## rock-salt YbS
DFT (r2SCAN) results
rigidity modulus μ of the isotropic aggregate: 55.5 GPa
isotropic Young's modulus: 131 GPa
Poisson's ratio of a randomly oriented polycrystal: 0.178
single-crystal elastic constant C11: 179 GPa
single-crystal elastic constant C12: 12.1 GPa
single-crystal elastic constant C13: 12.1 GPa

## CuMnO2 (C2/m), on the r2SCAN+U structure
hybrid DFT (HSE06) results
computed electronic band gap: 1.91 eV

## PdCs2Se8 (I41/acd)
BLYP results
volume per atom: 41.5 Å³ per atom

## C15 Cr2Nb (Fd-3m)
HSEsol results
unit-cell parameter a: 6.822 Å
measured: a = 6.99 Å (MgCu2 type)

## AlLa (Cmcm)
DFT-PBE results
unit-cell parameter a: 9.479 Å
cell length b: 7.769 Å
lattice parameter c: 5.767 Å

## antifluorite K2Se (Fm-3m)
HSEsol results
volume per atom: 36.7 Å³ per atom
measured: volume = 37.69 Å³/atom (diffraction)

## eitelite Na2MgC2O6
BEEF-vdW results
incompressibility: 61 GPa
measured: bulk modulus = 68.6 GPa (single crystal, synchrotron single-crystal XRD in a diamond-anvil cell)

## bcc Cr
HSE06+D3 results
unit-cell parameter a: 2.995 Å
measured: a = 2.884 Å (α cI2)

## rock-salt BaO (Fm-3m)
vdW-DF2 results
incompressibility: 67 GPa
measured: bulk modulus = 66.2 GPa (halite, 298 K, isothermal, K' fixed at 5.7)

## marcasite-type FeSe2 (Pnnm)
B3LYP results
computed direct gap Eg^dir: 2.81 eV

## pyrope (Al2Mg3Si3O12)
HSE06+D3 results
computed electronic band gap: 7.29 eV
measured: band gap = 8.7 eV (pyrope, 300 K, normal-incidence specular reflectance)

## hexagonal La2O3
HSEsol results
unit-cell parameter a: 3.897 Å
lattice parameter c: 6.047 Å
measured: a = 3.94, c = 6.13 Å (hexagonal)

## LiLuF4 (I41/a)
r²SCAN+D3 results
ΔHf: -4.03 eV atom⁻¹

## Ba2B6O13H4 (P21)
optB88-vdW results
ΔHf: -2.44 eV atom⁻¹

## wurtz-stannite GaCd2AgS4
r²SCAN0 results
volume per atom: 23.3 Å³ per atom
measured: volume = 23.30 Å³/atom (293 K, diffraction)

## Na2IrO3 (C2/m)
DFT (LDA) results
unit-cell parameter a: 5.399 Å
cell length b: 9.305 Å
lattice parameter c: 5.448 Å
interaxial angle β: 109.62 degrees
measured: a = 5.427, b = 9.395, c = 5.614 Å (monoclinic honeycomb, single crystal, x-ray diffraction, on the paper's own axes)

## α-MnMoO4 (C2/m)
r²SCAN+D3 results
remark: D3 may have made this false; in its own antiferromagnetic order
magnetic moment per atom: 0.00 Bohr magnetons per atom

## Bi2Ca (Cmcm)
r²SCANh results
volume per atom: 31.1 Å³ per atom
measured: volume = 30.82 Å³/atom (diffraction)

## inyoite (CaB3O3(OH)5·4H2O)
r²SCAN+D4 results
volume per atom: 8.2 Å³ per atom

## spinel Sn3N4 (Fd-3m)
DFT (r2SCAN) results
energy of cohesion: 4.02 eV atom⁻¹

## B1 YSb
rVV10 results
single-crystal elastic constant C33: 143 GPa
single-crystal elastic constant C44: 24.3 GPa
single-crystal elastic constant C66: 24.3 GPa

## chalcopyrite GaCuS2
MS2 results
single-crystal elastic constant C33: 116 GPa
single-crystal elastic constant C44: 50.3 GPa
single-crystal elastic constant C66: 51.0 GPa

## ScGdS3 (Pnma)
PBE+D3 results
unit-cell parameter a: 7.023 Å
cell length b: 9.388 Å
lattice parameter c: 6.313 Å
measured: a = 7.036, b = 9.457, c = 6.383 Å (diffraction, on the paper's own axes)

## CdSb (Pbca), structure relaxed with r2SCAN+rVV10
GLLB-SC results
computed direct gap Eg^dir: 0.42 eV

## ordered chalcopyrite SnZnP2
r²SCAN+D4 results
single-crystal elastic constant C33: 117 GPa
single-crystal elastic constant C44: 57.9 GPa
single-crystal elastic constant C66: 57.6 GPa

## GaN
optB88-vdW results
remark: without LO-TO splitting
ω_max(Γ): 661 cm⁻¹
measured: highest zone-centre phonon = 692 cm⁻¹ (300 K, inelastic x-ray scattering)

## MoCdTeO6 (P-421m), structure relaxed with r2SCAN+rVV10
hybrid DFT (HSE06) results
computed electronic band gap: 4.32 eV
measured: band gap = 3.59 eV (tetragonal)

## Al2Mn3Si3O12 (Ia-3d)
optB88-vdW results
μ_spin(Mn): 4.25 μB

## tetragonal Be12Ti
vdW-DF-cx results
single-crystal elastic constant C33: 284 GPa
single-crystal elastic constant C44: 126 GPa
single-crystal elastic constant C66: 114 GPa

## BiAgCs2Br6 (Fm-3m)
PBE0 results
ΔHf: -1.26 eV atom⁻¹

## rock-salt HfN
rVV10 results
unit-cell parameter a: 4.581 Å
measured: a = 4.525 Å

## HoIr (Pm-3m)
BLYP results
ΔHf: -1.02 eV atom⁻¹
measured: formation enthalpy = -161 kJ/mol (298 K, high temperature calorimetry)